B₆Nd (Pm3̄m) | PBEsol | E_form: -0.5 eV per atom [experimental value: formation enthalpy = -327 kJ/mol, or -0.484 eV per atom (at 298 K)]
double perovskite Cl₆Cs₂FeNa (Fm3̄m) | PBEsol | highest Γ-point phonon frequency including LO-TO splitting: 286 cm⁻¹
BiTe₂Tl (R3̄m) | BEEF-vdW | E_form: -0.3 eV per atom
MnGeP2 (I-42d) | vdW-DF3-opt2 | a-axis lattice constant: 5.502 angstrom | unit-cell parameter c: 10.485 angstrom
rock salt AsYb | OFR2 | volume per atom: 23 Å³/atom [experimental value: volume = 23.12 Å³/atom (diffraction)]
NaO₆Si₂V pyroxene | HSE06+D3 | calculated smallest direct gap: 3.38 eV
fcc Ca | HSE06+D3 | a-axis lattice constant: 5.470 angstrom [experimental value: a = 5.56 Å (α, fcc, 298 K)]
CuFeS₂ (I4̄2d) | vdW-DF3-opt2 | a-axis lattice constant: 5.221 angstrom | unit-cell parameter c: 10.266 angstrom [experimental value: a = 5.25 Å (chalcopyrite, 298 K)]